r2SCAN meta-GGA gives Ni₆Pt₂Ge (No. 12) a calculated Eg of 0.00 eV.

HSE06 hybrid DFT predicts that SrCrN₃ (No. 11) has a calculated Eg of 0.00 eV.

HSE06 hybrid DFT predicts that Na₂CdInO₄ (No. 10) has a calculated Eg of 0.00 eV.

HSE06 hybrid DFT gives Rb₃LiCr₂O₈ (No. 164) a calculated Eg of 4.47 eV.

HSE06 hybrid DFT predicts that Sr2Cu2NpS5 (C2/m) has a calculated Eg of 1.64 eV.

HSE06 hybrid DFT predicts that La₂CoPtO₆ (No. 148) has a calculated Eg of 3.33 eV.

r2SCAN+rVV10 gives IrAgBi₆ (No. 12) a calculated Eg of 0.00 eV.

HSE06 hybrid DFT gives K₂AcNpS₄ (No. 10) a calculated Eg of 1.89 eV.

HSE06 hybrid DFT gives VO(H₂PO₂)₂·H₂O (No. 15) a calculated Eg of 4.29 eV.

GW (G0W0 from r2SCAN) gives Sr₄As₂O (No. 139) a calculated Eg of 2.40 eV.

Experiment gives KSmGeSe4 (P21) a band gap of 2.2 eV. HSE06 hybrid DFT predicts that KSmGeSe4 (P21) (remark: 4f levels left out) has a calculated Eg of 2.54 eV.

r2SCAN meta-GGA gives La₂CoAgZn (No. 123) a calculated Eg of 0.00 eV.

HSE06 hybrid DFT gives CsRbH₂ (No. 123) a calculated Eg of 3.05 eV.

HSE06 hybrid DFT predicts that Zr₂NiGe₂ (No. 12) has a calculated Eg of 0.00 eV.

HSE06 hybrid DFT gives C8H8ClCuN2 (P-1) a calculated Eg of 4.35 eV.

r2SCAN meta-GGA predicts that Mn₂CoAl₃ (No. 123) has a calculated Eg of 0.00 eV.

HSE06 hybrid DFT gives Ba₃O₂At₂ (No. 12) a calculated Eg of 3.40 eV.

HSE06 hybrid DFT gives CaCuF₅ (No. 14) a calculated Eg of 3.67 eV.

HSE06 hybrid DFT gives HfNi₅Ge (No. 123) a calculated Eg of 0.00 eV.

r2SCAN+rVV10 gives C₁₃H₈ClCuN₅O (No. 11) a calculated Eg of 1.68 eV.

HSE06 hybrid DFT predicts that Sr₃LaV₂O₈ (No. 38) has a calculated Eg of 1.76 eV.

HSE06 hybrid DFT gives NaCeNiF₆ (No. 163) a calculated Eg of 4.40 eV.

HSE06 hybrid DFT gives YAgHg₂F₈ (No. 97) a calculated Eg of 2.52 eV.

r2SCAN meta-GGA predicts that Ba2Zn3In4Ga (P-4m2) has a calculated Eg of 0.00 eV.

HSE06 hybrid DFT predicts that LiTlHgTe₂ (No. 12) has a calculated Eg of 1.37 eV.

HSE06 hybrid DFT gives SrFeOSe (No. 36) a calculated Eg of 2.73 eV.

HSE06 hybrid DFT gives Cs₃PrTm₂Se₆ (No. 12) (remark: 4f levels left out) a calculated Eg of 2.57 eV.

HSE06 hybrid DFT gives CdHfTeO₆ (No. 163) a calculated Eg of 3.94 eV.

HSE06 hybrid DFT gives RbTl₂PaSe₄ (No. 10) a calculated Eg of 1.29 eV.

HSE06 hybrid DFT gives LiBiSnTe₃ (No. 156) a calculated Eg of 0.81 eV.

HSE06 hybrid DFT predicts that LaPd₂Bi (No. 59) has a calculated Eg of 0.00 eV.

HSE06 hybrid DFT predicts that KNaTl2Br8 (I-4) has a calculated Eg of 2.52 eV.